ZrNb2VN4 (P2/m), ferromagnetic (010) planes stacked antiferromagnetically by HSE06 → net moment 0.00 μB per atom
B2 MgLa by HSE12+SOC → volume 31.9 Å³ per atom [experiment: volume = 31.17 Å³/atom (diffraction)]
NbPt6Sn (P4/mmm) by WC → density of states within about 0.2 eV of the Fermi level 0.665 states/eV per atom
HfSc2Zn3 (P4/mmm) by PBEsol → density of states within about 0.2 eV of the Fermi level 0.907 states/eV per atom, shear modulus (Hill average) 45.98 GPa, Young's modulus (Hill average) 118.9 GPa, elastic constant C11 122.8 GPa, elastic constant C12 83.06 GPa, elastic constant C13 81.67 GPa
IrInF6 (R-3m) by HISS → mean electron mass 0.89 electron masses
CrAsS4, sheet by r2SCAN → largest spin moment on one atom 2.521 μB
neptunium (P4/nmm), (001)-plane biaxial strain: +3%, cell clamped out of plane by r2SCAN (remark: doubtful) → mean Fermi velocity 1.936 10⁵ m/s
Mg3S2Se (P-4m2) by PBEsol0 → computed smallest direct gap 4.492 eV
W2Pd3Pt3 (C222) by PET-OMat-S (machine-learned potential) → energy of formation -0.18 eV per atom
Sb4MnSe8 (R-3m), (0001) in-plane biaxial strain of +0.8% by r2SCAN → density of states within about 0.4 eV of the Fermi level 0.402 states/eV per atom, spin polarisation near the Fermi level 10.53 %, largest spin moment on one atom 4.258 μB, energy relative to the unstrained cell 0.823 meV/atom, mean in-plane stress, positive in tension 0.675 GPa
ZrTiFe2Ir2Ga2 (I222) by PBEsol → volume 13.8 Å³ per atom
TlGaF6 (R-3), -1.5% biaxial strain in the (0001) plane by r2SCAN (remark: doubtful) → hole mass (harmonic mean over directions) 2.704 m_e
LaRuIrAsP (C2221) by BLYP → density of states within about 0.4 eV of the Fermi level 0.532 states/eV per atom
Co2Ni2GeSi (P4/mmm) by r2SCAN (remark: doubtful: it includes the strain energy of another functional's geometry) → energy of formation -0.09 eV per atom
TaCrPt6 (P-6m2) by MACE-MPA-0 (machine-learned potential) → energy of formation -0.45 eV per atom
Cr2Fe3Co2 (Cm) by MACE-MPA-0 (machine-learned potential) (remark: doubtful: it relaxed to a cell whose proportions differ from the given one's by over 8%) → energy of formation 0.09 eV per atom
Rb2PbCl4 (C2/m) by PBEsol → volume 31.7 Å³ per atom
Pb2CdSnTe4 (R3m) by TASK → computed band gap 0.68 eV
NbNi2Al8 (Immm), +3% biaxial strain in the (100) plane by r2SCAN → volume 15.3 Å³ per atom
wurtzstannite Cu2HgGeS4 by TPSSh → computed band gap 0.93 eV [experiment: band gap = 1.6 eV (high-temperature orthorhombic)]
Mg4Au3Sn (R-3m), same cell size and shape as Mg4Au3Ga by r2SCAN → computed band gap 0.00 eV
Ho2CN2O2 (P-3m1) by r2SCAN → hole mass (harmonic mean over directions) 2.137 m_e, largest spin moment on one atom 3.903 μB
V2NiRu7Si6 (Fmm2), (001) in-plane biaxial strain of -1.5% by MACE-MPA-0 (machine-learned potential) → volume 12.5 Å³ per atom
V2CoGa (Immm), +2.25% shear strain between [001] and [010] by optB86b-vdW → density of states within about 0.2 eV of the Fermi level 0.928 states/eV per atom, mean Fermi velocity 2.486 10⁵ m/s
MgBi2O4 (C2/m), at 6 GPa by r2SCAN → hole mass (harmonic mean over directions) 0.860 m_e
NiAuSn8 (C222), (001) in-plane biaxial strain of -1% by r2SCAN (remark: doubtful) → energy relative to the unstrained cell 2.202 meV/atom
AgAl4 (R-3m), -1.2% [1-100] uniaxial strain by r2SCAN+SOC → density of states within about 0.2 eV of the Fermi level 0.290 states/eV per atom
ScGaAl2N4 (C2/m) by vdW-DF (remark: doubtful: it includes the strain energy of another functional's geometry) → energy of formation -1.21 eV per atom
Pd5Cu3 (I4mm) by PET-MAD-S 1.6 (machine-learned potential) → elastic constant C44 81.25 GPa, Poisson's ratio (Hill average) 0.343, longitudinal speed of sound in a polycrystal 4.611 km/s, transverse speed of sound in a polycrystal 2.257 km/s, elastic Debye temperature 315.3 K
MgAlInHfO6 (R3) by PBEsol → mean electron mass 0.39 electron masses
Ta6W (C2/m) by r2SCAN → density of states within about 0.2 eV of the Fermi level 1.090 states/eV per atom
RuCo3Ge3Si (R3) by MGGAC → density of states within about 0.2 eV of the Fermi level 0.168 states/eV per atom, spin polarisation near the Fermi level 89.41 %, largest spin moment on one atom 1.090 μB